Calculated properties

Hf4Mn [I4/m], neutral hafnium on the manganese site (Hf_Mn), 25-atom supercell, Hf-rich conditions by MS0 (remark: doubtful: it includes the strain energy of another functional's geometry) -> energy of formation 1.19 eV
Ba2AuP [Fm-3m], (110) surface plane, 16.5 Å thin film by optB86b-vdW -> CBM depth below vacuum 2.71 eV
Sr2AgCu3As4 [P-4m2], neutral vacancy on the arsenic sublattice (V_As) (site 2 of 3), 30-site supercell by r²SCAN -> density of electronic states g(E) within roughly 0.4 eV on either side of the Fermi level 0.329 states/eV per atom
orthorhombic SnSe [Pnma], isolated sheet, 3 monolayers by rev-vdW-DF2 -> CBM depth below vacuum 3.84 eV; vs experiment: SnSe (orthorhombic (GeS-type, Pnma)): electron affinity 4.03 eV ((100) face, photoemission plus optical absorption)
Rh3Ni [I4/mmm], (100) surface plane, 7.4 Å thin film by optPBE-vdW -> density of electronic states g(E) within roughly 0.2 eV on either side of the Fermi level 2.011 states/eV per atom, largest local magnetic moment (spin contribution) 0.000 Bohr magnetons
VW2TaS8 [P3m1] by r2SCAN+D3(BJ) -> density of electronic states g(E) within roughly 0.4 eV on either side of the Fermi level 0.222 states/eV per atom, spin polarisation of the electronic states near the Fermi level -24.24 %, largest local magnetic moment (spin contribution) 0.980 Bohr magnetons
ZrAuZn2 [Fm-3m], (110) surface plane, 6.7 Å thin film by optB88-vdW -> density of electronic states g(E) within roughly 0.2 eV on either side of the Fermi level 0.645 states/eV per atom
SrRh6As4 [P-6m2], neutral arsenic on the rhodium site (As_Rh) (12-fold site), 33-site supercell by r²SCAN -> mean outward relaxation of the nearest neighbours around the defect 0.037 Å, maximum host-atom displacement Δr_max 0.176 Å
Pt2Te [P63/mmc], (10-10) surface plane, 13.5 Å thin film by HSE -> work function Φ 4.97 eV
RbKS [Pnma], cesium-for-rubidium substitution (Cs_Rb), 1-in-8 replacement by HISS -> calculated largest E_g near the Fermi energy 3.756 eV, calculated E_LUMO − E_HOMO 3.756 eV
Cs2VF4 [I4/mmm], (100) surface, 8.5 Å film by GGA-PBEsol (remark: not the ground state) -> largest local magnetic moment (spin contribution) 2.322 Bohr magnetons
LaYGeSe [R3m], (11-20) surface plane, 6.3 Å thin film by r²SCAN -> surface formation energy 1.27 J m-2
Ba2TbNbO6 [I4/m], (100) surface plane, 5.9 Å thin film by HSE -> valence band maximum below the vacuum level 4.86 eV
BaTeS2 [P4mm] by PET-MAD-S 1.6 (machine-learned potential) -> average volume per atom 28.6 Å³/atom
Sc4CuC2Sb [P-6m2] by optB88-vdW -> density of electronic states g(E) within roughly 0.4 eV on either side of the Fermi level 0.499 states/eV per atom
MoSi2-type Au2Al [I4/mmm], (100) surface, 8.3 Å film by HSE (remark: doubtful: it includes the strain energy of another functional's geometry) -> surface formation energy 1.24 J m-2
Ti4Fe [I4/m] by HISS -> density of electronic states g(E) within roughly 0.2 eV on either side of the Fermi level 0.844 states/eV per atom
BaCa2PSb [P4mm] by SevenNet-l3i5 (machine-learned potential) -> single-crystal elastic constant C44 5.28 GPa, Poisson's ratio (Voigt–Reuss–Hill average) 0.324, speed of sound (longitudinal, polycrystalline) 3.218 km/s, shear sound speed (polycrystalline) 1.641 km/s, Θ_D (elastic) 160.8 K
Ti5V3Al2N6 [P3m1], bismuth-for-titanium substitution (Bi_Ti) (site 2 of 5), doped with 20% bismuth by r2SCAN+D3(BJ)-ATM (remark: doubtful) -> density of electronic states g(E) within roughly 0.4 eV on either side of the Fermi level 0.416 states/eV per atom
MnMoP2 [P63/mmc] by HSE12s -> density of electronic states g(E) within roughly 0.4 eV on either side of the Fermi level 0.336 states/eV per atom, spin polarisation of the electronic states near the Fermi level -49.68 %, largest local magnetic moment (spin contribution) 3.229 Bohr magnetons
RuPt5Pd4 [P4/mmm], (110) surface plane, 7.7 Å thin film by HSE -> work function Φ 5.37 eV
TiVO4 [P21/m], (010) surface plane, 7.3 Å thin film by HISS -> net spin moment 0.17 μB/atom
VSnS2Se2 [P-3m1] by PBEsol+SOC -> density of electronic states g(E) within roughly 0.4 eV on either side of the Fermi level 0.383 states/eV per atom, largest local magnetic moment (spin contribution) 1.162 Bohr magnetons, max. abs. orbital moment on a single atom 0.012 Bohr magnetons
La5Ag2Zn [I4/mcm], neutral vacancy on the silver sublattice (V_Ag), 32-atom supercell, elemental reference states by GGA-PBEsol -> energy of formation 1.15 eV
CdSnSCl2 [Cmcm], oxygen-for-chlorine substitution (O_Cl), 1-in-12 replacement by LDA (remark: doubtful: it includes the strain energy of another functional's geometry) -> substitutional energy 0.88 eV
SrPd4Bi2 [I4/mcm] by r²SCAN -> unit-cell edge length a 8.372 Å, lattice constant c 8.710 Å
Ti3Co3NiPtAl2 [Cm] by r²SCAN -> mass density 7.835 g/cm^3, average distance from each atom to its closest neighbor 2.530 Å, unit-cell edge length a 12.65 Å, lattice constant b 4.195 Å, lattice constant c 5.215 Å, cell angle beta (conventional cell) 105.8 °
LiAlSi2O6 [C2/c], (001) surface plane, 9.8 Å thin film by HISS -> valence band maximum below the vacuum level 8.09 eV
Sb3Se4 [R-3m] by TM -> density of electronic states g(E) within roughly 0.4 eV on either side of the Fermi level 0.377 states/eV per atom
BeZn3Se4 [R3m], (11-20) surface plane, 7.8 Å thin film by HISS -> calculated minimum direct band gap 3.627 eV
Ag4SiCO6 [Pm] by r²SCAN -> shear modulus (VRH average) 19.70 GPa, VRH-averaged elastic modulus E 55.02 GPa, Poisson's ratio (Voigt–Reuss–Hill average) 0.396, speed of sound (longitudinal, polycrystalline) 4.281 km/s, shear sound speed (polycrystalline) 1.774 km/s, Θ_D (elastic) 257.2 K
Pd3SbO8 [R-3m], neutral interstitial oxygen (O_i), 24-site supercell by r²SCAN -> maximum host-atom displacement Δr_max 0.630 Å